Computed values

Within r²SCAN+U, Pb2NiNpO8 [Cmmm, #65] is found to have a mean atomic volume of 13.4 Å³/atom.
Within r²SCAN+rVV10, Ba2CaPd4Bi3 [P-4m2] is found to have a mean atomic volume of 26.1 Å³/atom.
Within DFT (r2SCAN), PdAg2Zn [P4/mmm] is found to have a mean atomic volume of 15.6 Å³/atom.
Within DFT (r2SCAN), Sc4AgAl [C2/m, #12] is found to have a mean atomic volume of 21.5 Å³/atom.
Within r²SCAN+U+rVV10, PbMnCl6 [R-3m] is found to have a mean atomic volume of 25.5 Å³/atom.
Within DFT (r2SCAN), Li4IrCuGe2 [P-4m2, #115] is found to have a mean atomic volume of 13.0 Å³/atom.
K2CuBr2Cl2 [Fmmm, #69] was studied in r²SCAN+rVV10, where its mean atomic volume equals 29.8 Å³/atom.
Within DFT (r2SCAN), Ba2MgZn4Ga3 [P-4m2, #115] is found to have a mean atomic volume of 22.7 Å³/atom.
CsCuIF [P3m1, #156] was studied in r²SCAN+rVV10, where its mean atomic volume equals 28.3 Å³/atom.
Sr3ZnRhO6 [R-3c] was studied in DFT (r2SCAN), where its mean atomic volume equals 13.4 Å³/atom. Measurements on it find a volume of 13.48 Å³/atom (diffraction).
SrHoIO6 [P-31c, #163] was studied in DFT (r2SCAN), where its mean atomic volume equals 15.2 Å³/atom.
Within DFT (r2SCAN), Zr6WTe2 [P-62m, #189] is found to have a mean atomic volume of 22.1 Å³/atom.
Ti2V11 [R-3m, #166] was studied in DFT (r2SCAN), where its mean atomic volume equals 14.2 Å³/atom.
YIrZn4 [F-43m, #216] was studied in DFT (r2SCAN), where its mean atomic volume equals 15.3 Å³/atom.
RhPt9Al2 [P4/mmm, #123] was studied in DFT (r2SCAN), where its mean atomic volume equals 14.8 Å³/atom.
Within DFT (r2SCAN), CuF2 [C2/m] is found to have a mean atomic volume of 11.2 Å³/atom. When CuF2 (P21/c) is measured, the volume is 11.57 Å³/atom (diffraction).
Ti5NbZn6 [Immm, #71] was studied in DFT (r2SCAN), where its mean atomic volume equals 15.4 Å³/atom.
Tl3SmBi2Se6 [C2/m, #12] was studied in r²SCAN+rVV10, where its mean atomic volume equals 29.6 Å³/atom.
Within r²SCAN+U, SrCoTeO5 [C2/c, #15] is found to have a mean atomic volume of 13.6 Å³/atom.
Within r²SCAN+rVV10, C16H17NO5 [P-1, #2] is found to have a mean atomic volume of 8.7 Å³/atom.
BaBeUN3 [P21/m, #11] was studied in DFT (r2SCAN), where its mean atomic volume equals 15.7 Å³/atom.
Within DFT (r2SCAN), VRu4Ge3 [I4/mmm] is found to have a mean atomic volume of 13.5 Å³/atom.
Within DFT (r2SCAN), BaAu2P4 [Fddd] is found to have a mean atomic volume of 23.3 Å³/atom. When it is measured, the volume is 22.54 Å³/atom (293 K, diffraction).
Rb3Sc(OH)6 [R-3c, #167] was studied in DFT (r2SCAN), where its mean atomic volume equals 13.3 Å³/atom.
Within DFT (r2SCAN), Y2NiRh3Ga4 [P-4m2] is found to have a mean atomic volume of 17.3 Å³/atom.
Rb3NaU3Te8 [R-3m, #166] was studied in r²SCAN+rVV10, where its mean atomic volume equals 39.4 Å³/atom.
Within r²SCAN+rVV10, Ba6BiP2I3 [C2/m, #12] is found to have a mean atomic volume of 42.0 Å³/atom.
UIClF [R3m] was studied in r²SCAN+rVV10, where its mean atomic volume equals 26.9 Å³/atom.
TaRu2Zn [Fm-3m, #225] was studied in DFT (r2SCAN), where its mean atomic volume equals 14.5 Å³/atom.
Within DFT (r2SCAN), Ba4In3Sn [Pmm2] is found to have a mean atomic volume of 41.3 Å³/atom.
Na3Li3CoBr8 [R-3m, #166] was studied in r²SCAN+U+rVV10, where its mean atomic volume equals 23.8 Å³/atom.
Within r²SCAN+rVV10, Ba6Au2I3Br [C2/m, #12] is found to have a mean atomic volume of 41.0 Å³/atom.